Simulation summary

* Pb₄Cd₂TeSSe₄ (C2): DFT-HSE06 volume 27.8 A^3/atom
* In$_3$Al$_2$B$_2$N$_7$ (I4mm, #107), external pressure of 9 GPa: DFT-r2SCAN volume 9.7 A^3/atom
* ScAl$_3$N$_4$ (R3m, #160), -1.5% (11$\bar{2}$0) biaxial strain: DFT-PBEsol theoretical minimum vertical band gap 3.126 eV
* ReCo$_2$Si (Fm$\bar{3}$m, #225): DFT-HSE06 (remark: doubtful: it includes the strain energy of another functional's geometry) enthalpy of formation -0.06 eV atom⁻¹
* Ti$_2$InN MAX phase: SevenNet-0 (machine-learned potential) enthalpy of formation -1.15 eV atom⁻¹
* YSb$_2$O$_4$Cl (P4/mmm, #123): DFT-r2SCAN volume 15.6 A^3/atom
* Mg$_3$Hg$_4$Se$_2$Te$_5$ (R3m, #160): SevenNet-0 (machine-learned potential) shear modulus (VRH average) 10.02 GPa, polycrystalline Young's modulus (Hill) 27.45 GPa, C11 48.19 GPa, C12 27.36 GPa, C13 26.45 GPa, C33 60.78 GPa
* SnGeS$_4$, two-dimensional crystal, at the lattice parameters of SnGeSe$_4$: DFT-r2SCAN E$_{vac}$ − E$_{VBM}$ 7.14 eV
* cubic potassium zinc fluoride: PET-OMat-S (machine-learned potential) volume 14.1 A^3/atom; vs expt.: volume = 13.29 Å³/atom (diffraction)
* AgTi$_4$ (R$\bar{3}$m, #166): EAM (force field) lowest zone-center optical phonon frequency (negative if imaginary) 51.18 cm⁻¹
* CeAu₂Sn₂ (I4/mmm): DFT (LDA) spin polarization ratio near the Fermi energy 86.84 %
* Al4GaNP4 (Imm2), -1% uniaxial strain along [001]: DFT-r2SCAN volume 18.2 A^3/atom
* Au2AlInO4 (R-3m), on the lattice of Au2AlGaO4: DFT-PBEsol K$_0$ 243 GPa
* β-quartz silica, +0.8% uniaxial deformation along [0001]: DFT-PBEsol (remark: doubtful) orientationally averaged effective hole mass (harmonic average) 2.630 mₑ
* ZrSn3S7Te (P3m1), on the lattice of TiSn3S7Te: DFT-HSE06 average DOS within approximately ±0.4 eV of the Fermi level 0.134 states/eV per atom
* Sr$_2$Rh$_2$Fe (Immm, #71): DFT-PBEsol (remark: not the ground state) volume 21.4 A^3/atom